Simulation summary

Ru4O5 in Cmcm | r2SCAN+rVV10 | volume 10.4 Å3/atom
Mn2ScCaGe2 in P-3m1, parallel magnetic moments | AM05 | magnetic moment 1.02 μ_B/atom
Sn2NiPd4Au in Amm2 | DFT (PBEsol) | mean density of states in a window of roughly ±0.2 eV centred on EF 0.449 states/eV per atom
Cu7Rh2 in P-31m | SevenNet-l3i5 (machine-learned potential) | elastic modulus C44 39.96 GPa | Poisson's ratio (Voigt–Reuss–Hill average) 0.362 | polycrystalline longitudinal elastic wave velocity vl 4.780 km s⁻¹ | shear sound speed (polycrystalline) 2.220 km s⁻¹ | θD^el 319.9 K
tantalum nitride in P6_3mc | r2SCAN meta-GGA | volume 13.0 Å3/atom [lab value: TaN (P6/mmm): volume 11.31 Å³/atom (diffraction)]
C5H4N2O3Se2 in P-1, at 3 GPa | optB86b-vdW | calculated smallest direct gap 2.123 eV
ZnCa2Ge in Fm-3m, same cell size and shape as Ca2ZnSn | r2SCAN meta-GGA | Hill-averaged shear modulus GH 25.86 GPa | Young's modulus E in the Hill approximation 58.93 GPa | elastic modulus C11 65.29 GPa | elastic modulus C12 8.24 GPa | elastic modulus C44 24.22 GPa | Poisson's ratio (Voigt–Reuss–Hill average) 0.140
RuF2I2 in Cmmm | MS-PBEl (remark: not the ground state) | largest on-site spin moment 0.949 Bohr magnetons
HfTi2VN4 in Cm, on the lattice of HfZr2VN4 | DFT (PBEsol) | magnetic moment 0.00 μ_B/atom
Mn6Te5S in R32 | PBEsol+SOC (remark: not the ground state) | mean density of states in a window of roughly ±0.4 eV centred on EF 0.928 states/eV per atom | largest on-site spin moment 3.382 Bohr magnetons | maximum absolute m_orb over all atomic sites 0.037 Bohr magnetons
Sn5AuSb4 in I4/mmm | r2SCAN meta-GGA | volume 27.7 Å3/atom
Ag2SnSTe2 in P3m1, on the lattice of In2SnSTe2 | DFT-LDA | calculated bandgap energy 0.00 eV
Rb2TeO2F4 in I4/m, under uniaxial strain of -2.25% in the [100] direction | DFT (PBEsol) (remark: doubtful: two programs disagree under PBEsol) | volume 19.0 Å3/atom
gallium tantalate in Imm2 | r2SCAN meta-GGA | effective mass of electrons 0.96 m₀
1T-VSeS in P3m1 | rev-vdW-DF2 | volume 18.1 Å3/atom
Sn3AgNi3 in Cm, same cell size and shape as Ni3CuSn3 | r2SCAN meta-GGA | mean density of states in a window of roughly ±0.2 eV centred on EF 0.489 states/eV per atom